First-principles data

RhGe2 (Fm-3m)
functional: vdW-DF3-opt2
remark: without LO-TO splitting
maximum zone-center phonon frequency (no LO-TO splitting): 181 cm⁻¹

Bi2TaHf3As2 (P3m1, No. 156)
functional: PET-OMAD-S (machine-learned potential)
remark: without LO-TO splitting
maximum zone-center phonon frequency (no LO-TO splitting): 266 cm⁻¹

Nb3Ta3HfC7 (R3m, No. 160)
functional: SevenNet-0 (machine-learned potential)
remark: without LO-TO splitting
maximum zone-center phonon frequency (no LO-TO splitting): 639 cm⁻¹

Ga4Ni2HfLu (Amm2, No. 38)
functional: MACE-MPA-0 (machine-learned potential)
remark: without LO-TO splitting
maximum zone-center phonon frequency (no LO-TO splitting): 230 cm⁻¹

4H-GeC (P63mc), -4.5% uniaxial strain along [0001]
functional: PBEsol
remark: without LO-TO splitting
maximum zone-center phonon frequency (no LO-TO splitting): 831 cm⁻¹

Mg2Hg2S3Se (Cmm2)
functional: r2SCAN
remark: without LO-TO splitting
maximum zone-center phonon frequency (no LO-TO splitting): 343 cm⁻¹

C10H4F3NO2S (P2_1/c, No. 14), under 4 GPa
functional: r2SCAN+D3(BJ)
remark: without LO-TO splitting
maximum zone-center phonon frequency (no LO-TO splitting): 3322 cm⁻¹

Fe3RhTa4 (P4/mmm, No. 123)
functional: PBEsol
remark: without LO-TO splitting
maximum zone-center phonon frequency (no LO-TO splitting): 204 cm⁻¹

ZnMgSe2 (P3m1, No. 156)
functional: PET-MAD-S 1.6 (machine-learned potential)
remark: without LO-TO splitting
maximum zone-center phonon frequency (no LO-TO splitting): 294 cm⁻¹

carbon dioxide (P4_2/mnm, No. 136), under 1 GPa
functional: r2SCAN+D3(BJ)
remark: without LO-TO splitting
maximum zone-center phonon frequency (no LO-TO splitting): 2373 cm⁻¹
experiment: CO2 (alpha-CO2 (cubic), Pa-3): highest zone-centre phonon 2344 cm⁻¹ (film, 65 K, infrared transmission spectroscopy)

SrBi4O6Br2 (I4/mmm)
functional: HSE06+D3(BJ)
remark: without LO-TO splitting
maximum zone-center phonon frequency (no LO-TO splitting): 532 cm⁻¹

NiCo8 (I4/mmm, No. 139)
functional: PBEsol
remark: without LO-TO splitting
maximum zone-center phonon frequency (no LO-TO splitting): 275 cm⁻¹

BeHgMg2Te4 (P3m1, No. 156)
functional: SevenNet-0 (machine-learned potential)
remark: without LO-TO splitting
maximum zone-center phonon frequency (no LO-TO splitting): 425 cm⁻¹

W4NbSi3C8 (P3m1, No. 156)
functional: PET-MAD-S 1.6 (machine-learned potential)
remark: without LO-TO splitting
maximum zone-center phonon frequency (no LO-TO splitting): 760 cm⁻¹

Si4Ge3Sn (Pmm2, No. 25), +4.5% biaxial (010) strain at constant perpendicular cell length
functional: r2SCAN
remark: without LO-TO splitting
maximum zone-center phonon frequency (no LO-TO splitting): 377 cm⁻¹

AlAgRhTi (I-4m2, No. 119)
functional: vdW-DF-cx
remark: without LO-TO splitting
maximum zone-center phonon frequency (no LO-TO splitting): 324 cm⁻¹

YIn2ScN4 (Pmm2, No. 25)
functional: MACE-MPA-0 (machine-learned potential)
remark: without LO-TO splitting
maximum zone-center phonon frequency (no LO-TO splitting): 567 cm⁻¹

Sr2SH2 (I4/mmm, No. 139)
functional: PET-MAD-S 1.6 (machine-learned potential)
remark: without LO-TO splitting
maximum zone-center phonon frequency (no LO-TO splitting): 1005 cm⁻¹

SnSr2Te3 (P-3m1, No. 164)
functional: PBEsol
remark: without LO-TO splitting
maximum zone-center phonon frequency (no LO-TO splitting): 152 cm⁻¹

Zn3HgBeTe5 (Imm2, No. 44)
functional: PET-OMAD-S (machine-learned potential)
remark: without LO-TO splitting
maximum zone-center phonon frequency (no LO-TO splitting): 452 cm⁻¹

Ti2SiCrC4 (P3m1, No. 156)
functional: MACE-MPA-0 (machine-learned potential)
remark: without LO-TO splitting
maximum zone-center phonon frequency (no LO-TO splitting): 691 cm⁻¹

SnPt8 (I4/mmm, No. 139)
functional: PET-OMat-S (machine-learned potential)
remark: without LO-TO splitting
maximum zone-center phonon frequency (no LO-TO splitting): 166 cm⁻¹

ZrScP2 (R-3m, No. 166)
functional: PBEsol
remark: without LO-TO splitting
maximum zone-center phonon frequency (no LO-TO splitting): 354 cm⁻¹

TiZn2Ag4GeTe8 (C2, No. 5)
functional: SevenNet-0 (machine-learned potential)
remark: without LO-TO splitting
maximum zone-center phonon frequency (no LO-TO splitting): 225 cm⁻¹

Pb2Sn2SSe3 (P3m1, No. 156)
functional: MACE-MPA-0 (machine-learned potential)
remark: without LO-TO splitting
maximum zone-center phonon frequency (no LO-TO splitting): 188 cm⁻¹

InNaS2 (R-3m, No. 166)
functional: PBEsol
remark: without LO-TO splitting
maximum zone-center phonon frequency (no LO-TO splitting): 284 cm⁻¹
experiment: InNaS2 (rhombohedral layered, R-3m): highest zone-centre phonon 293 cm⁻¹ (film, 300 K, Raman)

AuIn3As2Se2 (P-4m2)
functional: SG4
remark: without LO-TO splitting
maximum zone-center phonon frequency (no LO-TO splitting): 217 cm⁻¹

NiCr2B2 (Immm, No. 71)
functional: MACE-MPA-0 (machine-learned potential)
remark: without LO-TO splitting
maximum zone-center phonon frequency (no LO-TO splitting): 820 cm⁻¹

Mo5MgS8 (F-43m, No. 216)
functional: PBEsol
remark: without LO-TO splitting
maximum zone-center phonon frequency (no LO-TO splitting): 558 cm⁻¹

CuCoWTi (Pm, No. 6)
functional: SevenNet-0 (machine-learned potential)
remark: doubtful: it relaxed to a cell whose proportions differ from the given one's by over 8%; without LO-TO splitting
maximum zone-center phonon frequency (no LO-TO splitting): 302 cm⁻¹

AuFe2CrN (P4/mmm, No. 123)
functional: PET-OMat-S (machine-learned potential)
remark: without LO-TO splitting
maximum zone-center phonon frequency (no LO-TO splitting): 564 cm⁻¹

CuIn3Sb2Te2 (P-4m2)
functional: PET-OMAD-S (machine-learned potential)
remark: without LO-TO splitting
maximum zone-center phonon frequency (no LO-TO splitting): 182 cm⁻¹